Computed values

Measurements on NaAsS2 (P21/c) find a volume of 23.00 Å³/atom (diffraction). When NaAsS2 (space group P21/c) is calculated with rVV10, the cell volume per atom is 23 Å3/atom. Measurements on KZnF3 (Pm-3m) find a volume of 13.29 Å³/atom (diffraction). When perovskite KZnF3 (space group Pm-3m) is calculated with optB88-vdW, the cell volume per atom is 14 Å3/atom. As measured, MnS2 (Pa-3) has a volume of 18.76 Å³/atom (diffraction). When hauerite (manganese disulfide) (space group Pa-3) is calculated with BLYP, the cell volume per atom is 19 Å3/atom. As measured, NiSO4 (Cmcm) has a volume of 10.68 Å³/atom (diffraction). We ran LAK on NiSO4 (space group Cmcm) and found that its cell volume per atom is 11 Å3/atom. Experimentally, TiTe2 (P-3m1) has a volume of 26.76 Å³/atom (diffraction). We ran RPBE on CdI2-type titanium ditelluride (remark: it relaxed far from the starting structure) and found that its cell volume per atom is 38 Å3/atom. When CaC2-type gadolinium dicarbide is calculated with r2SCAN, the cell volume per atom is 14 Å3/atom. As measured, ZnMn2O4 (I41/amd) has a volume of 10.80 Å³/atom (diffraction). We ran r2SCAN0 on ZnMn2O4 (space group I41/amd) and found that its cell volume per atom is 11 Å3/atom. When Li2Te (Fm-3m) is measured, the volume is 22.93 Å³/atom (diffraction). When antifluorite Li2Te (space group Fm-3m) is calculated with LDA, the cell volume per atom is 21 Å3/atom. In experiments on MgNb2O6 (Pbcn), the volume is 11.31 Å³/atom (diffraction). We ran B3LYP on columbite magnesium niobate and found that its cell volume per atom is 12 Å3/atom. Experiment gives Ni4B3 (Pnma) a volume of 8.36 Å³/atom (diffraction). We ran r2SCAN on Ni4B3 (space group Pnma) and found that its cell volume per atom is 8 Å3/atom. When orthorhombic In4Se3 (tetraindium triselenide) (space group Pnnm) is calculated with B3LYP (remark: it relaxed far from the starting structure), the cell volume per atom is 32 Å3/atom. When cubic lanthanum iron antimonide (LaFe4Sb12) (space group Im-3) is calculated with vdW-DF3-opt2, the cell volume per atom is 22 Å3/atom. Measurements on LiSrBO3 (P21/c) find a volume of 11.64 Å³/atom (diffraction). When monoclinic LiSrBO3 (space group P2_1/c) is calculated with r2SCAN, the cell volume per atom is 12 Å3/atom. Measurements on MnFe2O4 (Fd-3m) find a volume of 10.96 Å³/atom (diffraction). We ran vdW-DF2 on jacobsite (manganese ferrite) and found that its cell volume per atom is 11 Å3/atom. In the lab, K2WO4 (C2/m) shows a volume of 18.36 Å³/atom (diffraction). We ran PET-MAD (a learned potential that was trained on r2SCAN), at its own relaxed structure and not DFT's on K2WO4 (space group C2/m) and found that its cell volume per atom is 18 Å3/atom. In experiments on EuAuSb (P63/mmc), the volume is 26.70 Å³/atom (diffraction). We ran r2SCANh on hexagonal europium gold antimonide (EuAuSb) (space group P6_3/mmc) and found that its cell volume per atom is 27 Å3/atom.